First-principles data

crystal  space group  system  theory  remark  result  experiment
TiPtAu  I4mm  (110) surface plane, 4.7 Å slab  DFT (r2SCAN)  -  work function 4.60 eV  -
RuIr₄  I4/m  (100) surface plane, 9.0 Å slab  PET-OMAD-S (machine-learned potential)  -  surface energy 3.47 J/m²  -
VMoMn₄  F4̄3m  neutral vanadium vacancy, 24-site supercell, all Δμ = 0 relative to the elemental phases  DFT (r2SCAN)  -  formation energy 3.47 eV  -
Ga₄AlN₂P₃  -  (112̄0) thin film, ca. 7 Å thick, in the ordered crystal's own setting  optB88-vdW  -  theoretical smallest direct gap 1.141 eV  -
Hg₂SeTe  Pmn2₁  (110) surface plane, 12.0 Å slab  DFT (r2SCAN)  doubtful: the cells may differ in a second way, such as a distortion that only some of them made, so their differences needn't come from the stated change  electron affinity 4.23 eV  -
Nb₄Ir₃Rh  Pmmm  neutral B at an interstitial site, 32-site supercell, all Δμ = 0 relative to the elemental phases  hybrid DFT (HSE06)  doubtful: it includes the strain energy of another functional's geometry  formation energy -0.34 eV  -
RuNi  P3m1  -  hybrid DFT (HSE06)  -  density of states within about 0.2 eV of the Fermi level 0.664 states/eV per atom  -
CaTl₂Br₄  C2/m  (100) surface plane, 12.2 Å slab  GAM  doubtful: it includes the strain energy of another functional's geometry  surface energy 0.11 J/m²  -
CoIn6  P4/mmm  -  DFT (LDA)  -  density of states within about 0.4 eV of the Fermi level 0.624 states/eV per atom  -
TiPd₃  I4/mmm  -  r2SCAN+rVV10  -  density of states within about 0.4 eV of the Fermi level 0.568 states/eV per atom  -
CaYAuSn  F4̄3m  (110) surface plane, 10.3 Å slab  r2SCAN+SOC  -  work function 3.36 eV  -
cubic ZnO₂  -  -  optPBE-vdW  -  theoretical widest gap near the Fermi level 2.181 eV; theoretical gap between filled and empty levels 2.181 eV  ZnO2 (Pa-3): band gap 4.5 eV (nanostructure, optical measurement)
CaCu₂Zn₂  I4/mmm  neutral Cu vacancy (6-fold site), 30-atom supercell  DFT-PBEsol  -  density of states within about 0.4 eV of the Fermi level 0.456 states/eV per atom  -
Al₄Zr₂C₅  R3̄m  Bi incorporated on the Zr sublattice, 1/6 substitution  PET-OMAD-S (machine-learned potential)  -  substitution energy 6.64 eV  -
Cs2HgSnTe4  I-42m  -  SG4  -  hole mass (harmonic mean over directions) 0.535 m_e  -
Rb₂Zn₂OS₂  C2/m  -  DFT (LDA)  -  theoretical widest gap near the Fermi level 2.232 eV; theoretical gap between filled and empty levels 2.232 eV  -